Simulation summary

| Compound | Symmetry | System | Theory | Theoretical band gap [eV] | expt. |
|---|---|---|---|---|---|
| MgCd5S6 | Cm | -1.2% biaxial strain in the (010) plane | DFT-PBEsol | 1.33 | - |
| CaClNaSe | R3m | constrained to the NaSrSeCl lattice | MS2 | 3.23 | - |
| indium aluminum gallium sulfide (In2AlGaS6) | P1 | - | DD-PBE0 | 2.96 | - |
| Ga2SeTe | R3m | +3% (0001) biaxial strain | TASK | 1.11 | GaTe0.5Se0.5 (alloy, monoclinic, C2/m): band gap 1.8 eV (nanostructure, photoluminescence) |
| KAlSiO4 | I-4 | - | HISS | 7.39 | - |
| Cu2ZnGeS2Se2 | Fmm2 | - | DFT-HSE06 | 1.20 | Cu2ZnGeS2Se2 (alloy, I-4): band gap 1.69 eV (film, external quantum efficiency edge) |
| NbPdSi | Pnma | - | DFT-PBEsol | 0.00 | - |
| thortveitite (scandium disilicate) | C2/m | - | r²SCAN-L | 4.51 | - |
| Ba-Mg-La compound BaMg3La2 | P4/mmm | uniaxially strained by -4.5% along [110] | DFT-HSE06 | 0.00 | - |
| CGe2Sn | R3m | +2% (0001) biaxial strain | r²SCAN+SOC | 0.00 | - |
| CdB2O4 | Cccm | - | DFT-HSE06 | 4.92 | - |
| Ir-Cd compound Ir2Cd3 | P-3m1 | constrained to the Ir2In3 lattice | DFT-HSE06 | 0.00 | - |
| gallium scandium aluminum nitride (Ga2Sc2AlN5) | R3m | under 6 GPa | GW (G₀W₀@HSE06) | 1.96 | - |
| defect chalcopyrite CdIn2Te4 | I-4 | - | DFT-PBEsol | 0.80 | band gap 1.15 eV (293 K, indirect, unpolarized, optical absorption) |
| hafnium titanium telluride (Hf2TiTe6) | P-3m1 | -2% (0001) biaxial strain | HSE12s+SOC | 0.00 | - |
| LaCo2B2 | I4/mmm | -2% biaxial strain in the (001) plane | PBEsol+DMFT | 0.00 | unstrained LaCo2B2 (I4/mmm): band gap 0 eV (metallic, no gap) |
| Re-Ir compound ReIr5 | Cmmm | - | WC | 0.00 | - |
| thortveitite-type scandium pyrogermanate | C2/m | - | DFT-HSE06 | 6.35 | - |
| Ba2O2Te | C2/m | - | HISS | 2.26 | - |
| CMo2N3Nb2 | P2/m | - | DFT-HSE06 | 0.00 | - |
| tantalum tungsten vanadium sulfide (TaWV2S8) | Pmm2 | biaxially strained by +2.4% in the (010) plane, cell otherwise fixed | TM | 0.00 | - |
| Pd-In compound Pd3In | Pm-3m | uniaxially strained by -1.6% along [110] | HSEsol | 0.00 | - |
| AuIn | C2/m | - | DFT-PBEsol | 0.00 | AuIn (phase not stated): band gap 0 eV (a metal, no gap) |
| Mo6GeSi | Pm-3 | - | DFT-HSE06 | 0.00 | - |